First-principles data

Compound & Space group & System & Functional & Remark & Result & measured \\
\hline
NbMoSe$_2$Te$_2$ & P$\bar{6}$m2 & - & PBE+D3(BJ) & - & DOS near E$_F$ (about ±0.2 eV) 0.813 states/eV per atom & - \\
InAlPAs & R3m & - & SevenNet-l3i5 (machine-learned potential) & - & softest optical mode frequency at q = 0 (negative if unstable) 77.69 cm⁻¹ & - \\
hexagonal InGaO$_3$ & - & uniaxial [0001] strain of +1.5%, laterally clamped & DFT-PBEsol & - & E$_{strain}$ 1.953 meV/atom; σ (uniaxial, tension positive) 4.009 GPa & - \\
ScCuTe$_2$ & P3m1 & ε_[11$\bar{2}$0] = -1%, uniaxial & PET-OMat-S+D3(BJ) (machine-learned potential) & - & softest optical mode frequency at q = 0 (negative if unstable) 70.00 cm⁻¹ & - \\
Zn$_2$SSe & P$\bar{4}$m2 & biaxially strained by +2.4% in the (110) plane, cell otherwise fixed & PET-OMat-S+D3(BJ) (machine-learned potential) & - & E$_{strain}$ 10.65 meV/atom; half-trace of the in-plane stress tensor (compression negative) 3.214 GPa & - \\
SrAl2HfO6 & Imm2 & -4.5% uniaxial strain along [100] & SevenNet-0+D3(BJ) (machine-learned potential) & - & E$_{strain}$ 17.77 meV/atom; σ (uniaxial, tension positive) -12.61 GPa & - \\
Ge$_3$C & P$\bar{6}$m2 & - & DFT-PBE & - & bulk modulus B 75 GPa & - \\
rhombohedral BiFeO$_3$ & R3c & - & PBEsol+U & - & largest local magnetic moment (spin contribution) 4.174 Bohr magnetons & ordered moment = 3.9 μB (for Fe, give or take 0.2, including the spin that spreads onto neighbouring oxygen, at 5 K, by inelastic neutron scattering, on a single crystal) \\
MnS & R$\bar{3}$m & ε_[0001] = -0.8%, uniaxial & PBE+rVV10L+U & - & net magnetization 0.00 μB/atom & - \\
La$_3$YN & Pm$\bar{3}$m & - & DFT-PBE & - & cell volume per atom 28.7 Å³ per atom & - \\
Ba$_2$CrVS$_6$ & P$\bar{3}$m1 & with the lattice vectors of Ba$_2$TiVS$_6$ & WC & - & net magnetization 0.26 μB/atom & - \\
VNbCN & R3m & on the lattice of TaNbCN & revTPSS & - & DOS near E$_F$ (about ±0.2 eV) 0.475 states/eV per atom; average v$_F$ 4.146 10⁵ m/s & - \\
MgPb$_2$S$_2$Se & P3m1 & - & DFT-PBEsol & without LO-TO splitting & highest-frequency Γ mode without LO–TO splitting 341 cm⁻¹ & - \\
InAlO$_3$ & R32 & ε_[1$\bar{1}$00] = -1.5%, uniaxial & DFT-PBEsol & - & computed minimum vertical band gap 2.811 eV & - \\
InCu$_7$O$_4$ & C2/m & (001) biaxial strain, ε = -2% & MACE-MPA-0 (machine-learned potential) & - & E$_{strain}$ 1.741 meV/atom; half-trace of the in-plane stress tensor (compression negative) -0.961 GPa & - \\
CsPbCl$_3$ & R3m & biaxially strained by +1% in the (0001) plane, cell otherwise fixed & DFT-PBEsol & without LO-TO splitting & highest-frequency Γ mode without LO–TO splitting 125 cm⁻¹ & - \\
S & P3$_1$21 & - & DFT-PBE & doubtful & cell volume per atom 34.4 Å³ per atom & S (Fddd): volume = 25.32 Å³/atom (diffraction) \\
GeSiO$_4$ & F$\bar{4}$3m & - & HSE06@PBE & - & computed minimum vertical band gap 5.948 eV & - \\
BiSbO4 & Pnna & at 5 GPa & DFT-PBEsol & - & ρ$_{calc}$ 8.435 g/cm^3; average nearest-neighbor distance ⟨d$_{NN}$⟩ 1.999 Å; shortest interatomic distance involving Bi 2.152 Å & - \\
SbB$_7$N$_8$ & Imm2 & - & DFT (LDA) & - & DOS near E$_F$ (about ±0.4 eV) 0.135 states/eV per atom & - \\
Li2TaNbO6 & R3 & - & DFT-PBE & - & computed E$_{gap}$ 4.14 eV & - \\
Sr3Fe2O5 & Immm & - & DFT-PBEsol & - & cell volume per atom 13.4 Å³ per atom & - \\
CoCuSb$_6$ & Pmn2$_1$ & - & PBE+D3(BJ) & - & maximum first-shell Co–neighbour separation r$_{max}$ 2.688 Å & - \\
GeIn & Pm$\bar{3}$m & - & DFT-PBE & - & DOS near E$_F$ (about ±0.2 eV) 0.507 states/eV per atom; average v$_F$ 11.97 10⁵ m/s; single-crystal elastic constant C11 42.33 GPa; single-crystal elastic constant C12 50.07 GPa; single-crystal elastic constant C44 9.37 GPa & - \\
Y$_2$Sc$_4$InN$_7$ & Cm & uniaxial [100] strain of -2.25%, laterally clamped & DFT (LDA) & - & conduction-band effective mass 0.34 m_0 & - \\
LiHg$_3$ & P6$_3$/mmc & biaxially strained by +3.6% in the (0001) plane, cell otherwise fixed & DFT-PBEsol & - & DOS near E$_F$ (about ±0.2 eV) 0.315 states/eV per atom; half-trace of the in-plane stress tensor (compression negative) 2.525 GPa & - \\
Cu$_5$NiSn$_2$ & Pm & ε_[001] = +1.6%, uniaxial & DFT-PBEsol & - & maximum first-shell Cu–neighbour separation r$_{max}$ 2.873 Å; mean transverse strain ε$_{trans}$ -0.541 % & - \\
ScIn$_3$O$_6$ & R3 & (0001) biaxial strain, ε = +1.5% & WC & - & cell volume per atom 12.8 Å³ per atom & - \\
KFe$_2$As$_2$ & I4/mmm & - & WC & - & DOS near E$_F$ (about ±0.2 eV) 0.837 states/eV per atom; near-E$_F$ spin polarization -65.77 %; largest local magnetic moment (spin contribution) 0.834 Bohr magnetons & - \\
Pb3ZrTi2O9 & P4mm & - & DFT-PBE & doubtful: it includes the strain energy of another functional's geometry & E$_{form}$ -2.42 eV/atom & - \\
B2 ScAg & Pm-3m & - & PBE+D2 & - & DOS near E$_F$ (about ±0.2 eV) 0.859 states/eV per atom; average v$_F$ 4.347 10⁵ m/s; modulus of rigidity (Hill average) 33.12 GPa; Young's modulus (Voigt–Reuss–Hill average) 87.61 GPa; single-crystal elastic constant C11 120.8 GPa; single-crystal elastic constant C12 63.15 GPa & - \\
Ag$_3$Zn$_3$Sn$_2$ & Pmm2 & - & DFT (r2SCAN) & doubtful & DOS near E$_F$ (about ±0.2 eV) 0.304 states/eV per atom & - \\